Compound  Space group  System  Method  Result  measured
C₂H₉N₄O₄P  Cc  at 1 GPa  HSE06+D3  a 6.537 Å; b-axis length 6.555 Å; cell parameter along the c axis 16.03 Å; mass per unit volume 1.792 g/cm3; average nearest-neighbor distance ⟨dNN⟩ 1.139 Å; shortest N nearest-neighbour distance 1.012 Å  C2H9N4O4P (Cc): a = 6.698, b = 6.834, c = 16.344 Å (single crystal, 293 K, single-crystal X-ray diffraction, on the paper's own axes)
PtAg₃Cu₄  Pmm2  -  r2SCAN  a 3.849 Å; b-axis length 3.973 Å; cell parameter along the c axis 7.424 Å; mass per unit volume 11.30 g/cm3; average nearest-neighbor distance ⟨dNN⟩ 2.631 Å; shortest Pt nearest-neighbour distance 2.611 Å  -
GeBi2Te4  R-3m  -1% biaxial strain in the (10-10) plane  r2SCAN+rVV10  a 4.341 Å; cell parameter along the c axis 41.64 Å; mass per unit volume 7.400 g/cm3; average nearest-neighbor distance ⟨dNN⟩ 3.016 Å; shortest Ge nearest-neighbour distance 2.984 Å; longest Ge bond length in the first coordination shell 2.996 Å  unstrained GeBi2Te4 (trigonal, R-3m): a = 4.322 Å, density 7.512 g/cm³ (X-ray density)
MoGe₂ (molybdenum digermanide)  P6₂22  -1.5% biaxial strain in the (0001) plane  r2SCAN  a 4.734 Å; cell parameter along the c axis 6.831 Å; mass per unit volume 9.065 g/cm3; average nearest-neighbor distance ⟨dNN⟩ 2.655 Å; shortest Mo nearest-neighbour distance 2.656 Å; longest Mo bond length in the first coordination shell 2.736 Å  unstrained MoGe2 (β, MoSi2 type, I4/mmm): density 8.91 g/cm³ (X-ray)
Ti₃CrN₄  R3̄m  -  PBEsol  a 2.974 Å; cell parameter along the c axis 28.42 Å; mass per unit volume 5.757 g/cm3; average nearest-neighbor distance ⟨dNN⟩ 2.079 Å  -
ScRh₄Ga₃  R3̄m  -  r2SCAN  a 4.322 Å; cell parameter along the c axis 20.99 Å; mass per unit volume 9.769 g/cm3; average nearest-neighbor distance ⟨dNN⟩ 2.580 Å  -
CaMg₅Se₆  C2/m  -  r2SCAN  a 6.797 Å; b-axis length 11.78 Å; cell parameter along the c axis 6.793 Å; mass per unit volume 4.114 g/cm3; average nearest-neighbor distance ⟨dNN⟩ 2.707 Å; angle β between the conventional lattice vectors a and c 109.5 degrees  -
NaMnSnO4  Cmcm  -  PBE+U  a 5.822 Å; b-axis length 9.278 Å; cell parameter along the c axis 6.824 Å  -
BiSb3S3  R-3m  +2% biaxial strain in the (0001) plane  r2SCAN+D3(BJ)  a 4.143 Å; cell parameter along the c axis 76.88 Å; mass per unit volume 5.844 g/cm3; average nearest-neighbor distance ⟨dNN⟩ 2.798 Å; shortest S nearest-neighbour distance 2.732 Å; longest S bond length in the first coordination shell 3.006 Å  -
NaCl-type tin monosulfide  -  at 1.5 GPa  PBEsol  a 5.701 Å; mass per unit volume 5.406 g/cm3; average nearest-neighbor distance ⟨dNN⟩ 2.850 Å; minimum nearest-neighbour distance for Sn 2.850 Å  SnS (NaCl type, Fm-3m) at ambient pressure: a = 5.8 Å (298 K); SnS (orthorhombic, Pnma) at ambient pressure: density 5.08 g/cm³
Hf3N4  C2/m  -  r2SCAN  a 10.54 Å; b-axis length 3.192 Å; cell parameter along the c axis 5.615 Å; mass per unit volume 10.79 g/cm3; average nearest-neighbor distance ⟨dNN⟩ 2.143 Å; angle β between the conventional lattice vectors a and c 105.5 degrees  Hf3N4 (cubic (c-Hf3N4), I-43d): density 13.06 g/cm³
Pu₅Si₃  I4/mcm  -  PBEsol  a 11.33 Å; mass per unit volume 12.85 g/cm3; average nearest-neighbor distance ⟨dNN⟩ 2.852 Å  a = 11.403, c = 5.448 Å (tetragonal), density 11.98 g/cm³ (tetragonal)
Sc3Sn  Pm-3m  -  r2SCAN  a 4.509 Å; mass per unit volume 4.593 g/cm3; average nearest-neighbor distance ⟨dNN⟩ 3.188 Å  -
rutile germanium dioxide  P4₂/mnm  -  PBEsol  a 4.426 Å; cell parameter along the c axis 2.887 Å; mass per unit volume 6.144 g/cm3; average nearest-neighbor distance ⟨dNN⟩ 1.885 Å; shortest O nearest-neighbour distance 1.885 Å; longest O bond length in the first coordination shell 1.917 Å  a = 4.4, c = 2.87 Å (C4 (rutile) type), density 6.239 g/cm³ (α, tetragonal, 293 K)
Be₃CdHg₃S₇  R3m  -1% uniaxial strain along [0001]  r2SCAN  a 3.825 Å; cell parameter along the c axis 68.06 Å; mass per unit volume 5.579 g/cm3; average nearest-neighbor distance ⟨dNN⟩ 2.258 Å; shortest Hg nearest-neighbour distance 2.449 Å; longest Hg bond length in the first coordination shell 2.536 Å  -
Rb₂K₂AuBr₂Cl  P2/m  -  HSE06  a 8.332 Å; b-axis length 4.785 Å; cell parameter along the c axis 8.360 Å; mass per unit volume 3.392 g/cm3; average nearest-neighbor distance ⟨dNN⟩ 3.368 Å; angle β between the conventional lattice vectors a and c 109.6 degrees  -
Sb3S3O2  I4/mmm  -4.5% biaxial strain in the (001) plane  r2SCAN+D3(BJ)  a 3.647 Å; cell parameter along the c axis 42.75 Å; mass per unit volume 5.763 g/cm3; average nearest-neighbor distance ⟨dNN⟩ 2.297 Å; shortest Sb nearest-neighbour distance 2.222 Å; longest Sb bond length in the first coordination shell 2.617 Å  -
alpha-cesium perrhenate  I4₁/amd  -  PBEsol  a 5.894 Å; cell parameter along the c axis 14.62 Å; mass per unit volume 5.011 g/cm3; shortest Cs nearest-neighbour distance 3.074 Å; longest Cs bond length in the first coordination shell 3.074 Å  CsReO4 (orthorhombic H0_4, Pnma): density 4.99 g/cm³
CuFeO₂ (cuprous ferrite)  P6₃/mmc  spins parallel  PBEsol  a 2.780 Å; cell parameter along the c axis 11.54 Å; mass per unit volume 6.508 g/cm3; average nearest-neighbor distance ⟨dNN⟩ 1.864 Å  CuFeO2 (delafossite, R-3m): density 5.41 g/cm³ (natural mineral)
Mg3GaSn4  Pmmm  -1% biaxial strain in the (001) plane  r2SCAN  a 4.268 Å; b-axis length 4.457 Å; cell parameter along the c axis 9.689 Å; mass per unit volume 5.563 g/cm3; average nearest-neighbor distance ⟨dNN⟩ 3.086 Å; shortest Ga nearest-neighbour distance 3.086 Å  -
La₂FeCoO₆  R3̄  -0.75% uniaxial strain along [0001]  r2SCAN  a 5.502 Å; cell parameter along the c axis 13.09 Å; mass per unit volume 7.093 g/cm3; average nearest-neighbor distance ⟨dNN⟩ 2.032 Å; shortest La nearest-neighbour distance 2.436 Å; longest La bond length in the first coordination shell 2.735 Å  -
RbCrI₃  C2/m  no spin  PBEsol  a 13.36 Å; b-axis length 7.714 Å; cell parameter along the c axis 6.420 Å; mass per unit volume 5.202 g/cm3; average nearest-neighbor distance ⟨dNN⟩ 2.903 Å  -
Cd2Al2SiGeO8F2  C2  -2.4% uniaxial strain along [010]  HSE06  a 6.506 Å; b-axis length 8.393 Å; cell parameter along the c axis 7.101 Å; mass per unit volume 5.192 g/cm3; average nearest-neighbor distance ⟨dNN⟩ 1.802 Å; shortest Al nearest-neighbour distance 1.840 Å  -
MgLa₂ZrO₆  R3̄  -  HSE06  a 5.739 Å; cell parameter along the c axis 13.78 Å; mass per unit volume 6.205 g/cm3; average nearest-neighbor distance ⟨dNN⟩ 2.134 Å; shortest O nearest-neighbour distance 2.078 Å; longest O bond length in the first coordination shell 2.082 Å  -
Fe₂CoMn₃  P2/m  at 12 GPa  PBEsol  a 4.179 Å; b-axis length 2.390 Å; cell parameter along the c axis 5.883 Å; mass per unit volume 9.481 g/cm3; average nearest-neighbor distance ⟨dNN⟩ 2.384 Å; shortest Mn nearest-neighbour distance 2.383 Å  -
Fe₂Co₃Cu₃  P4̄m2  -1% uniaxial strain along [110]  PBEsol  a 3.536 Å; cell parameter along the c axis 6.981 Å; mass per unit volume 9.116 g/cm3; average nearest-neighbor distance ⟨dNN⟩ 2.470 Å; shortest Fe nearest-neighbour distance 2.455 Å; longest Fe bond length in the first coordination shell 2.513 Å  -
InGa₆P₇  R3m  -  r2SCAN  a 3.897 Å; cell parameter along the c axis 67.03 Å; mass per unit volume 4.237 g/cm3; average nearest-neighbor distance ⟨dNN⟩ 2.368 Å  -
Xe (xenon)  P6₃/mmc  at 1.5 GPa  HSE06+D3  a 4.170 Å; cell parameter along the c axis 6.820 Å; mass per unit volume 4.246 g/cm3; average nearest-neighbor distance ⟨dNN⟩ 4.170 Å  Xe (fcc, Fm-3m) at ambient pressure: density 3.77 g/cm³
W2S2SeTe  P3m1  -2% biaxial strain in the (0001) plane  r2SCAN+D3(BJ)  a 3.220 Å; cell parameter along the c axis 13.06 Å; mass per unit volume 9.040 g/cm3; average nearest-neighbor distance ⟨dNN⟩ 2.473 Å; shortest Te nearest-neighbour distance 2.698 Å; longest Te bond length in the first coordination shell 2.698 Å  -
cubic potassium hexachlorostannate  -  -  r2SCAN  a 9.998 Å; mass per unit volume 2.723 g/cm3; average nearest-neighbor distance ⟨dNN⟩ 2.684 Å; shortest Sn nearest-neighbour distance 2.441 Å; longest Sn bond length in the first coordination shell 2.441 Å  a = 9.98 Å (K2PtCl6 type), density 2.71 g/cm³ (cubic)
Nb₆NiPt  Pm3̄  -  r2SCAN  a 5.125 Å; mass per unit volume 10.01 g/cm3; average nearest-neighbor distance ⟨dNN⟩ 2.624 Å  -
Sr₂YBiO₂Te₃  Cm  -1.2% biaxial strain in the (001) plane  HSE06  a 14.16 Å; b-axis length 4.229 Å; cell parameter along the c axis 9.678 Å; mass per unit volume 5.957 g/cm3; average nearest-neighbor distance ⟨dNN⟩ 2.488 Å; shortest Y nearest-neighbour distance 2.030 Å  -